First-principles data

compound & space group & system & functional & remark & result & experimental value \\
\hline
monoclinic ZrNb$_{4}$ & C2/m, monoclinic & in the unit cell of TiNb$_{4}$ & DFT-PBEsol & - & density of states within about 0.2 eV of the Fermi level 1.535 states/eV per atom & - \\
monoclinic Al$_{3}$GaTeSe$_{2}$S & Pm, monoclinic & - & r2SCAN+D3(BJ) & doubtful & electron effective mass 0.43 m_e & - \\
orthorhombic NbSbS & Immm, orthorhombic & - & DFT-PBEsol & - & lowest optical phonon at the zone centre (negative if imaginary) -110.8 cm⁻¹ & - \\
chalcopyrite AgAlSe2 & I-42d & +1% uniaxial strain along [100] & DFT-PBEsol & doubtful & mean electronic relative permittivity 7.385; long-wavelength refractive index (mean over directions) 2.717 & unstrained AgAlSe2 (chalcopyrite, I-42d): refractive index = 2.47 \\
cubic HfRe & Pm$\bar{3}$m, cubic & - & DFT-r2SCAN & - & resistivity at 300 K 5.8 μΩ cm & - \\
tetragonal CsKRb$_{2}$Mg$_{4}$P$_{4}$ & I4mm, tetragonal & (100)-plane biaxial strain: -1% & DFT-r2SCAN & - & energy relative to the unstrained cell 1.111 meV/atom; mean in-plane stress, positive in tension -0.683 GPa & - \\
rhombohedral KLaCs$_{2}$I$_{6}$ & R3, rhombohedral & - & DFT-PBEsol & - & formation energy -1.71 eV/atom & - \\
monoclinic MgV$_{2}$Se$_{4}$ & C2/m, monoclinic & - & DFT-PBEsol & - & formation energy -0.87 eV/atom & - \\
hexagonal CuMgAs & P6$_{3}$mc, hexagonal & - & DFT-r2SCAN & - & volume 19.5 Å³/atom & CuMgAs (P4/nmm): volume = 16.31 Å³/atom (diffraction) \\
tetragonal Pt$_{2}$Cu$_{5}$Ni & I4/mmm, tetragonal & - & PET-OMAD-S (machine-learned potential) & - & lowest optical phonon at the zone centre (negative if imaginary) 65.02 cm⁻¹ & - \\
2H-tin disulfide & P$\bar{3}$m1, trigonal & (0001)-plane biaxial strain: -4.5% & rev-vdW-DF2 & - & computed band gap 1.13 eV & unstrained SnS2 (2H polytype, hexagonal layered, P-3m1): band gap = 2.25 eV (single crystal, 300 K, FTIR optical absorption) \\
monoclinic Rb$_{5}$HBr$_{3}$F & Cm, monoclinic & - & DFT-r2SCAN & - & mean distance from the Rb site to its first shell of neighbours 3.215 Å & - \\
tetragonal silicon disulfide (SiS$_{2}$) & P4$_{2}$/nmc, tetragonal & - & r2SCAN+D3(BJ) & - & density 2.465 g/cm³; mean distance to the nearest neighbour 2.145 Å; lattice constant a 3.355 Å; lattice constant c 11.04 Å; mean distance from the Si site to its 4 nearest neighbours 2.145 Å & SiS2 (orthorhombic, Ibam): density = 2.04 g/cm³ \\
orthorhombic strontium peroxide (SrO$_{2}$) & Cmcm, orthorhombic & - & GW (G₀W₀@HSE06) & - & computed smallest direct gap 6.223 eV & - \\
tetragonal Cu$_{2}$InGaS$_{4}$ & I$\bar{4}$, tetragonal & - & DFT-HSE06 & - & computed smallest direct gap 1.742 eV & - \\
tetragonal Ta$_{5}$Nb & P4/mmm, tetragonal & - & MS-PBEl & - & formation energy 0.00 eV/atom & - \\